Computed values

1. Al3Mn4Si (P4/mmm, No. 123), +1.5% isotropic strain within the (001) plane: PBEsol mean atomic volume 12.0 Å³/atom
2. RuIr2Cu (P4/mmm): rev-vdW-DF2 mean atomic volume 13.6 Å³/atom
3. stannite copper cadmium germanium sulfide: vdW-DF3-opt1 mean atomic volume 19.6 Å³/atom [lab value: Cu2CdGeS4 (Pmn21): volume 19.85 Å³/atom (diffraction)]
4. SnCuYSe2S (Cc, No. 9): BEEF-vdW mean atomic volume 24.6 Å³/atom
5. VAg3Te4 (P-43m, No. 215), -2% isotropic strain within the (110) plane: PBEsol mean atomic volume 30.2 Å³/atom
6. InTi3N (Pm-3m, No. 221), uniaxial [001] strain of +3%: LDA mean atomic volume 14.0 Å³/atom
7. Ca4RbP2As (P4/mmm, No. 123): PBEsol mean atomic volume 33.2 Å³/atom
8. Ga4BSb5 (I-4, No. 82): r²SCAN mean atomic volume 26.3 Å³/atom
9. Ga4In2TeS3Se2 (Cm, No. 8): MACE-MPA-0+D3(BJ) (machine-learned potential) mean atomic volume 25.8 Å³/atom
10. CsKWO2F4 (Cm): SCAN+rVV10 mean atomic volume 17.0 Å³/atom
11. Ga3Cu3SiSe8 (P-4, No. 81): optPBE-vdW mean atomic volume 23.6 Å³/atom
12. Sb2SO6 (C2/c, No. 15), -0.75% isotropic strain within the (010) plane: PBEsol mean atomic volume 13.3 Å³/atom
13. InNbO4 (indium niobate) (Pnc2, No. 30), -1.2% isotropic strain within the (001) plane: r²SCAN+D3(BJ) mean atomic volume 11.9 Å³/atom [lab value: unstrained InNbO4 (P2/c): volume 11.96 Å³/atom (diffraction)]
14. AlPt2Mo (P4/mmm, No. 123): MACE-MPA-0 (machine-learned potential) mean atomic volume 14.8 Å³/atom
15. FePtNi2 (F222): HSE06 mean atomic volume 12.7 Å³/atom
16. GaSbO4 (gallium antimonate) (F-43m, No. 216): WC mean atomic volume 25.8 Å³/atom
17. Zn7CdSe2Te6 (Pmm2, No. 25), +0.8% isotropic strain within the (010) plane: r²SCAN mean atomic volume 28.1 Å³/atom
18. Li2InAsS4 (I-42m): PET-MAD-S 1.6 (machine-learned potential) mean atomic volume 22.0 Å³/atom
19. Au4V (C2/m, No. 12): HSE06 mean atomic volume 17.2 Å³/atom
20. Al3InN2As2 (Cm, No. 8): HSE06 mean atomic volume 16.7 Å³/atom
21. ScGa2AlN4 (Cmmm), +3% biaxial strain in the (010) plane: TPSS mean atomic volume 10.1 Å³/atom
22. Sr2CuO3 (distrontium cuprate) (Immm, No. 71), uniaxial [001] strain of +1%: r²SCAN mean atomic volume 14.5 Å³/atom [lab value: unstrained Sr2CuO3 (Immm): volume 14.54 Å³/atom (diffraction)]
23. NiAlPr2O6 (R-3, No. 148): PET-OMat-S (machine-learned potential) mean atomic volume 11.4 Å³/atom
24. In2Te5 (diindium pentatelluride) (I4/m, No. 87): r²SCAN mean atomic volume 36.1 Å³/atom [lab value: In2Te5 (C2/c): volume 35.19 Å³/atom (diffraction)]